crystal; space group; system; functional; remark; result; experimental value
Zn5Mg3S8; Pm, monoclinic; +2% isotropic strain within the (100) plane; DFT (LDA); -; "hole mass (harmonic mean over directions) 0.484 m_e; energy relative to the unstrained cell 5.608 meV/atom; mean in-plane stress, positive in tension 2.348 GPa"; -
SnGe4Si; P3m1, trigonal; -; DFT-PBE; -; "lattice constant a 4.152 Å; lattice constant c 20.32 Å; density 4.788 g/cm³; mean distance to the nearest neighbour 2.494 Å"; -
SnGa; I-4m2, tetragonal; -; optB88-vdW; -; volume 25.0 Å³/atom; -
NiCo2; Cm, monoclinic; uniaxial [001] strain of +3%; vdW-DF-cx; -; net moment 1.30 μB/atom; -
GaInN2; P3m1, trigonal; uniaxial [11-20] strain of -1%; DFT-PBEsol; -; mean transverse strain 0.271 %; -
ScB5N6; P-6m2, hexagonal; -; PBE+D3(BJ); -; "density 2.409 g/cm³; mean distance to the nearest neighbour 1.588 Å; lattice constant a 2.750 Å; lattice constant c 19.27 Å; mean distance from the Sc site to its 3 nearest neighbours 1.588 Å"; -
Chevrel-phase PbMo6S8; -; -; DFT (LDA); doubtful; density of states within about 0.4 eV of the Fermi level 0.473 states/eV per atom; -
WS2; -; sheet, -0.75% biaxial strain in its plane; GFN1-xTB (tight binding); -; theoretical band gap 2.29 eV; -
Mo (molybdenum); -; -; DFT-PBEsol; -; "density 10.40 g/cm³; mean distance to the nearest neighbour 2.710 Å; lattice constant a 3.129 Å; mean distance from the Mo site to its 8 nearest neighbours 2.710 Å"; density 10.2 g/cm³ (bcc, 298 K), a = 3.147 Å (bcc, powder, 298 K, filings annealed 1000 C for 3 h)
Ni2Ge (dinickel germanide); P6_3/mmc, hexagonal; at a pressure of 10 GPa; DFT-r2SCAN; -; theoretical band gap 0.00 eV; -
chalcopyrite AGSe; -; -; DFT-PBE; -; "density 5.395 g/cm³; mean distance to the nearest neighbour 2.517 Å; lattice constant a 6.048 Å; lattice constant c 11.29 Å; mean distance from the Se site to its 4 nearest neighbours 2.566 Å"; density 5.71 g/cm³ (single crystal), a = 5.988, c = 10.884 Å
fluorite hafnia; -; -; DFT-PBEsol; doubtful; volume 10.5 Å³/atom; volume 11.15 Å³/atom (diffraction)